| compound | symmetry | system | theory | remark | result | measured |
|---|---|---|---|---|---|---|
| Nb₃VCr₂Co₂ | Cmmm | - | r²SCAN | - | density 8.365 g/cm³; mean distance to the nearest neighbour 2.538 Å; lattice constant a 6.155 Å; lattice constant b 11.77 Å; lattice constant c 6.043 Å | - |
| hexagonal close-packed Kr | - | - | MACE-MPA-0+D3(BJ) (machine-learned potential) | - | volume 50 Å³ per atom | - |
| Co5PtCu | I4mm | - | EAM (force field) | - | shear modulus (Hill average) 55.65 GPa; Young's modulus (Hill average) 150.6 GPa; elastic constant C11 256.7 GPa; elastic constant C12 102.8 GPa; elastic constant C13 156.3 GPa; elastic constant C33 194.1 GPa | - |
| Ti₆Ga₂C | Fm3̄m | - | BEEF-vdW | - | calculated band gap 0.0 eV | - |
| SrNb6O16 | Amm2 | - | r2SCANh | - | calculated smallest direct gap 3.679 eV | - |
| W₂TiVO₈ | Cmmm | - | PET-OMat-S (machine-learned potential) | not the ground state; doubtful: it relaxed to a cell whose proportions differ from the given one's by over 8% | lowest optical phonon at the zone centre (negative if imaginary) 126.8 cm⁻¹ | - |
| GeSi₂ | P3̄m1 | under biaxial strain of +2.4% in the (0001) plane | GGA-PBEsol | - | volume 22 Å³ per atom | - |
| InMnAu₂ | Fm3̄m | - | GGA-PBEsol | - | volume 17 Å³ per atom | - |
| CaTl₂Se₂O₈ | R3̄m | - | r2SCAN+rVV10 | - | mean electron effective mass 0.63 electron masses | - |
| Ti₅RuFe₄ | P4/mmm | - | r²SCAN | - | formation energy -0.4 eV per atom | - |
| PdCu₂Si | Amm2 | - | PET-OMat-S (machine-learned potential) | - | volume 13 Å³ per atom | - |
| Pb4Ga4GeS12 | P-421c | +1.2% biaxial strain in the (001) plane | r2SCAN+rVV10 | - | calculated band gap 2.6 eV | unstrained Pb4Ga4GeS12 (P-421c): band gap = 2.28 eV (optical absorption edge) |
| RuPt₆Ni | P4/mmm | lattice fixed to that of RuIr₆Ni | GGA-PBEsol | - | bulk modulus 371 GPa | - |
| Ag₂MgGeS₂Se₂ | Fmm2 | - | r²SCAN | - | mean electron effective mass 0.17 electron masses | - |
| CoPt3Ni2Si3 | Imm2 | +1.5% uniaxial strain along [001] | PET-OMat-S (machine-learned potential) | - | volume 14 Å³ per atom | - |
| Fe4CoPd2Ni | I4/mmm | - | EAM (force field) | - | lowest optical phonon at the zone centre (negative if imaginary) 73.64 cm⁻¹ | - |
| HgMg₂S₃ | P3m1 | - | r²SCAN | - | volume 24 Å³ per atom | - |
| CdMgSe₂ | P3m1 | shear strain of +1.2% between the [112̄0] and [11̄00] directions | GGA-PBEsol | - | calculated smallest direct gap 1.181 eV | - |
| SrCd5Bi4 | P-3m1 | +1% uniaxial strain along [11-20] | GGA-PBEsol | - | calculated band gap 0.0 eV | - |
| Ga₂Al₃AsSb₄ | Cm | -1% [010] uniaxial strain | HSE | - | lattice constant a 22.30 Å; lattice constant b 4.249 Å; lattice constant c 6.083 Å; density 4.684 g/cm³; mean distance to the nearest neighbour 2.581 Å; shortest distance from Sb to its first shell of neighbours 2.635 Å | - |
| MgCdS₂ | Cm | - | r2SCAN0 | - | calculated smallest direct gap 4.143 eV | - |
| MnPtO4 | C2/m | - | HSE06+D3(BJ) | - | calculated band gap 2.2 eV | - |
| Na₃NbS₂Se₂ | Cmm2 | - | GGA-PBEsol | - | lowest optical phonon at the zone centre (negative if imaginary) 32.46 cm⁻¹ | - |
| C₃H₃BrN₂S₃ | P2₁/m | - | HSE06+D3 | - | calculated band gap 2.5 eV | - |